Simulation summary

Q: What does DFT (PBEsol) give for zinc blende boron phosphide (-1.5% strain along the [111] axis, no transverse cell relaxation)?
A: The static dielectric constant is 9.
Measurements on unstrained BP (F-43m) find a static permittivity of 11.

Q: What does DFT (PBEsol) give for Cd5S4Se (Imm2)?
A: The computed band gap is 0.8 eV.